| formula | symmetry | system | functional | remark | calculated least direct gap [eV] | measured |
|---|---|---|---|---|---|---|
| CaZn2N2 | P-3m1 | - | PBE+D3 | - | 0.79 | band gap = 1.9 eV (crystalline CaZn2N2, powder, 300 K, optical absorption) |
| β-potassium borohydride | - | - | DFT-r2SCAN | - | 6.57 | - |
| cadmium antimonide (CdSb) | Pbca | at the r2SCAN+rVV10 geometry | r2SCANh | - | 0.95 | - |
| lithium hydride (LiH) | Fm-3m | based on the r2SCAN crystal structure | evGW0 | - | 5.76 | - |
| Rb3Sb2Br9 | P-3m1 | - | HSEsol | - | 2.30 | optical gap = 2.48 eV (at an unstated temperature) |
| RbCuZrSe3 | Cmcm | on the r2SCAN+rVV10 structure | HLE17 | - | 0.61 | band gap = 0.95 eV (diffuse reflectance) |
| sulvanite Cu3NbSe4 | P-43m | on the r2SCAN structure | an optimally tuned hybrid with spin-orbit coupling | - | 3.00 | smallest direct gap = 2.45 eV (powder, optical absorption) |
| PbCl2-type stannous chloride | - | - | HSE06+D3 | - | 4.17 | band gap = 3.9 eV |
| Li2PbGeS4 | I-42m | on the r2SCAN structure | DFT-HSE06 | - | 3.09 | - |
| CsYTe3O8 | R-3 | based on the r2SCAN crystal structure | CAM-B3LYP | - | 7.75 | - |
| Cs2CuCl4 | Pnma | - | r2SCAN0 | - | 3.94 | - |
| silver antimonate (AgSbO3) | Fd-3m | based on the r2SCAN crystal structure | DD-RSH-CAM with spin-orbit coupling | - | 3.42 | optical gap = 2.3 eV (at room temperature, by spectroscopic ellipsometry, on a polished pressed pellet) |
| LiCu3TiS4 | P-43m | - | vdW-DF-cx | - | 1.96 | - |
| Ba4B11O20F | Cmc21 | based on the r2SCAN crystal structure | G0W0 from HSE06 | - | 8.44 | - |
| SrBi2O6 | P-31m | - | r2SCAN0 | - | 4.17 | - |
| Ga4SnS7 | Pc | based on the r2SCAN crystal structure | B3LYP | - | 3.79 | band gap = 3.1 eV (monoclinic) |
| olivine lithium nickel phosphate | - | - | RPBE | - | 1.55 | optical gap = 5.1 eV (powder, main absorption edge in diffuse reflectance) |
| cesium metavanadate (CsVO3) | Pbcm | based on the r2SCAN crystal structure | B3LYP | it relaxed far from the starting structure | 5.01 | - |
| orthorhombic perovskite NaOsO3 | - | - | HSE06+D3 | - | 1.77 | band gap = 0.1 eV (extrapolated to 0 K, by optical conductivity) |
| O'3-NaNiO2 | C2/m | - | HSEsol | - | 2.50 | - |
| Ag6Mo10O33 | P-1 | - | B3LYP | it relaxed far from the starting structure | 3.79 | - |
| Pb3BiV3O12 | Cc | - | PBE0 | - | 4.71 | - |
| CsLaP4O12 | P21 | - | r2SCAN0 | - | 8.34 | - |
| gadolinium cuprate (Gd2CuO4) | I4/mmm | - | r2SCAN0 | - | 4.55 | - |
| α-SrSiO3 | C2/c | - | HSE06+D3 | - | 6.60 | - |
| spinel manganese ferrite | - | at the r2SCAN+U geometry | HISS | - | 2.46 | - |
| KCu3S2 | C2/m | based on the r2SCAN crystal structure | LC-ωPBE | - | 6.41 | band gap = 1.46 eV (powder, UV-vis absorption) |
| K2Ca(CO3)2 | R-3m | - | SCAN | - | 5.08 | - |
| antifluorite Rb2O | Fm-3m | - | MS2 | - | 2.28 | - |
| nickel orthovanadate (Ni3V2O8) | Cmce | - | vdW-DF2 | - | 1.13 | band gap = 2.29 eV (Kagome staircase, single crystal, 300 K, optical absorption) |
| vacancy-ordered layered perovskite cesium bismuth bromide | - | - | SCAN | - | 2.72 | optical gap = 2.58 eV (layered vacancy-ordered triple perovskite, powder, 300 K, diffuse reflectance) |
| TeCl4 | C2/c | - | DFT-PBEsol | - | 3.12 | - |